LDA predicts that InNa3Se2 [Pmmm] (at 1 gigapascals) has a calculated bandgap energy of 0.00 eV.

PBE+D3(BJ) predicts that MoVS4 [P-6m2] ((0001) biaxial strain, ε = -0.8%) has a calculated bandgap energy of 0.00 eV.

SCAN predicts that Pb2ScTaO6 [P4/mmm] (on the lattice of Ba2ScTaO6) has a calculated bandgap energy of 2.51 eV.

HSE gives a two-dimensional structure of SnSc2Te4 a calculated bandgap energy of 0.93 eV.

LAK predicts that In2AlPSb2 [P3m1] (at 2 gigapascals) has a calculated bandgap energy of 0.22 eV.

HSEsol gives InAlN2 [P3m1] (+1.5% [0001] uniaxial strain) a calculated bandgap energy of 1.43 eV. When Al0.5In0.5N (alloy, wurtzite, P63mc) is measured, the optical gap is 2.56 eV (film, sputtered on sapphire, degenerate n-type 10^20-10^21 cm-3, Burstein-Moss shifted).

r²SCAN predicts that PbCdSSe [P3m1] (-0.5% [11-20] uniaxial strain) has a calculated bandgap energy of 0.80 eV.

HSE06@PBE predicts that Ba2LaAg5S6 [C2/m] ((001) biaxial strain, ε = -1.2%) has a calculated bandgap energy of 2.30 eV.

GGA-PBEsol predicts that CuPSe2 [R3m] has a calculated bandgap energy of 0.00 eV.

PBEsol0 gives LuScAl2O6 [P21/c] a calculated bandgap energy of 5.30 eV.

r²SCAN predicts that TaMo2N3 [P-3m1] (at 3 gigapascals) has a calculated bandgap energy of 0.00 eV.

HSE predicts that Hg2Zn4Se3Te3 [P3m1] has a calculated bandgap energy of 0.28 eV.

HSE06@PBE gives a two-dimensional structure of InGaS2 a calculated bandgap energy of 2.60 eV.

GGA-PBEsol gives lithium calcium silicate (Li2CaSiO4) [P3121] (+2.4% [0001] uniaxial strain, lateral dimensions fixed) a calculated bandgap energy of 4.72 eV.

HSE predicts that tetragonal barium titanate has a calculated bandgap energy of 3.33 eV. Experimentally, it has a band gap of 3.2 eV (tetragonal).

GGA-PBEsol predicts that InGaTeSe [Ima2] (+2% [100] uniaxial strain, lateral dimensions fixed) has a calculated bandgap energy of 0.00 eV.

LDA gives MgSnO2 [I4mm] a calculated bandgap energy of 1.76 eV.

r²SCAN gives BaS [Fm-3m] (on the lattice of PbS) a calculated bandgap energy of 2.04 eV. Measurements on unstrained BaS (NaCl type, Fm-3m) find a band gap of 3.81 eV (single crystal, 2 K, indirect, X conduction band to Gamma valence band).

LDA predicts that zirconia (ZrO2) [Pca21] (-1.2% [100] uniaxial strain) has a calculated bandgap energy of 3.83 eV. Experimentally, ZrO2 (phase not stated) has a band gap of 5.8 eV (gate oxide).

PBE0@PBE gives GaAlAs2 [P3m1] a calculated bandgap energy of 2.19 eV.

LDA predicts that nickel selenide (NiSe) [P4/nmm] has a calculated bandgap energy of 0.00 eV.

GGA-PBEsol gives Na2FI [R-3m] a calculated bandgap energy of 1.75 eV.

HSE06@PBE gives WMoO6 [Pmm2] (-0.75% uniaxial strain along [001]) a calculated bandgap energy of 1.84 eV.

LDA gives RuCo3NiSi10 [Cm] (+2% [010] uniaxial strain) a calculated bandgap energy of 0.00 eV.

HSE gives Al4P3N [Amm2] a calculated bandgap energy of 0.42 eV.

HSE06@PBE predicts that Ca2ZnN2 [I4/mmm] has a calculated bandgap energy of 1.81 eV. As measured, it has a band gap of 1.6 eV (crystalline Ca2ZnN2, powder).

HSE06@PBE gives T1-phase NaNbO3 [Cmcm] a calculated bandgap energy of 3.62 eV. As measured, NaNbO3 (Pbcm) has a band gap of 3.4 eV (photoconductivity).

GGA-PBE predicts that V2NbMoO8 [Cmmm] (+2% biaxial strain in the (100) plane, other dimensions held) has a calculated bandgap energy of 0.00 eV.

r²SCAN+rVV10 gives Bi5As3 [R3m] a calculated bandgap energy of 0.00 eV.

BLYP gives ScPb2NbO6 [Amm2] ((001) plane strained biaxially by -1.5%, remaining dimensions unchanged) a calculated bandgap energy of 2.74 eV. In experiments on unstrained ScPb2NbO6 (alloy, Pm-3m), the band gap is 3.2 eV (optical absorption edge).

GGA-PBE gives ZrTa3AlC5 [R3m] (-2.25% [0001] uniaxial strain) a calculated bandgap energy of 0.00 eV.

r²SCAN gives Ti3Cu2Al [Pmmn] (+1.6% uniaxial strain along [010]) a calculated bandgap energy of 0.00 eV.